Computed values

Crystal	Space group	Case	Theory	Remark	Result	expt.
MoSTe	R3m, rhombohedral	atomically thin sheet, 1L	PET-OMAD-S+D3(BJ) (machine-learned potential)	-	cleavage energy 1.1 J/m²	-
Sr2TiSnO6	Fm-3m, cubic	-	GGA-PBE	doubtful: the cell and its end members may not have kept one structure	energy of mixing from SrTiO3 and SrSnO3 in the Pm-3m structure -2.693 meV/atom	-
L10 PdPt	P4/mmm, tetragonal	-	GGA-PBEsol	-	volume 15 Å³ per atom	-
Zr2N2ClBr	R3m, rhombohedral	-	SevenNet-l3i5+D3(BJ) (machine-learned potential)	-	volume 18 Å³ per atom	-
HfZrSi2	Pmc2_1, orthorhombic	(010) surface, 10.6 Å thick layer	GGA-PBE	-	density of states within about 0.2 eV of the Fermi level 0.666 states/eV per atom	-
AlSb (aluminum antimonide)	F-43m, cubic	(110) surface, 11.0 Å thick layer	SCAN	-	ionization potential 5.1 eV	ionisation energy 5.22 eV (single crystal, (110) face, 2e+17 carriers per cm³, 300 K, p-type, photoemission threshold)
Ni2GaSb	Pmn21	(100) surface, 3.7 Å film	GGA-PBEsol	-	calculated band gap 0.0 eV	-
TiSSe	P-3m1	sheet, 1 layer	PBE+D3(BJ)	-	mean distance to the nearest neighbour 2.472 Å; height between the outermost atoms 3.128 Å; lattice constant a 3.376 Å	-
Cd3STe2	P31m, trigonal	-	BLYP	-	energy of formation -0.6 eV per atom	-
CoAgSiGe	Pmc2_1, orthorhombic	-	PET-OMat-S (machine-learned potential)	-	bulk modulus 102 GPa	-
GdLaO3	P3m1	(11-20) surface, 7.6 Å film	PET-OMat-S+D3(BJ) (machine-learned potential)	-	surface energy 1.3 J/m²	-
InGaS2	-	atomically thin sheet	GGA-PBE	doubtful	electron affinity 4.4 eV	-
GeCr2SiTe6	R3	sheet, 1 layer	r²SCAN	-	ionization potential 5.1 eV	-
NiAu	P4/mmm	(110) surface, 4.2 Å film	GGA-PBE	-	net moment 0.3 μB per atom	-
Sb2Se3 (antimony selenide)	Pnma, orthorhombic	substitutional As impurity at the Se site (As_Se) (3-fold site), substitution level 1/24	PET-OMAD-S+D3(BJ) (machine-learned potential)	-	substitution energy 1.0 eV	-
Zn3InAlO6	R3m, rhombohedral	neutral native O interstitial (O_i), periodic cell with 33 atoms	HSE06@PBE	-	calculated widest gap near the Fermi level 2.825 eV; calculated gap between filled and empty levels 2.825 eV	-
IrCu2Al3	Cmmm, orthorhombic	(100) surface, 8.4 Å thick layer	r²SCAN	-	work function 4.7 eV	-
MgPb4SnS6	P2/m	-	SevenNet-l3i5 (machine-learned potential)	without LO-TO splitting	top optical phonon 258 cm⁻¹	-
K2PtCl6-type rubidium hexachlorotitanate	-	-	PET-MAD-S 1.6 (machine-learned potential)	-	energy of formation -2.1 eV per atom	formation enthalpy -1767 kJ/mol, or -2.035 eV/atom
Ta2O5	Pmmn	(010) surface, 19.7 Å film	GGA-PBE	-	ionization potential 5.6 eV	-
Hf2Zr2CN3	Cmmm, orthorhombic	-	PET-OMAD-S (machine-learned potential)	-	shear modulus (Hill average) 150.8 GPa; Young's modulus (Hill average) 374.2 GPa; highest zone-centre vibration of the computed cell 623.3 cm⁻¹; energy of mixing from Hf4CN3 and Zr4CN3 in the Cmmm structure -5.652 meV/atom	-
LaCuAl3	-	(100) thin film, thickness ≈ 8 Å	optB86b-vdW	-	work function 4.1 eV	-
WGeSi	I4mm, tetragonal	(110) surface, 7.0 Å thick layer	GGA-PBE	-	density of states within about 0.2 eV of the Fermi level 0.659 states/eV per atom	-
wurtzite CdTe	P63mc	(10-10) surface, 7.9 Å film	RPBE+D3	-	electron affinity 3.7 eV	CdTe (F-43m): electron affinity 4.4 eV (approximate value)
Sn3GeO8	Immm, orthorhombic	neutral Sn vacancy (V_Sn) (site 1 of 2), periodic cell with 24 atoms	HSE	doubtful	calculated widest gap near the Fermi level 0.575 eV	-
InSe (indium monoselenide)	R3m, rhombohedral	atomically thin sheet, 3 layers thick	r²SCAN	-	electron affinity 4.5 eV	InSe (layered, R3m): electron affinity 4.45 eV (few layers)
PtSe2	-	neutral Pt-on-Se antisite in a sheet, 36-atom cell	GGA-PBE	-	height between the outermost atoms 2.693 Å; mean outward shift of the defect site's first shell of neighbours 0.007 Å; largest shift of a host atom 0.031 Å	-
Hf3Ti3C2N4	Cm	neutral Hf vacancy (next to 3 C and 3 N), 36-atom cell	r²SCAN	-	mean outward shift of the defect site's first shell of neighbours 0.062 Å; largest shift of a host atom 0.154 Å	-
WMoSi4	Cmmm, orthorhombic	(100) surface, 9.1 Å thick layer	r²SCAN	-	work function 4.2 eV	-
AlGaSb2	P-4m2	-	GGA-PBE	-	highest zone-centre vibration of the computed cell 316.2 cm⁻¹; energy of mixing from GaSb and AlSb in the F-43m structure 3.686 meV/atom	-
NiSi (nickel monosilicide)	-	(010) thin film, thickness ≈ 10 Å	GGA-PBEsol	-	work function 5.0 eV	-
Ta2W	P4/mmm, tetragonal	-	GGA-PBE	-	lattice constant a 3.258 Å; lattice constant c 9.873 Å; density 17.29 g/cm³; mean distance to the nearest neighbour 2.811 Å; shortest distance between two atoms 2.790 Å	-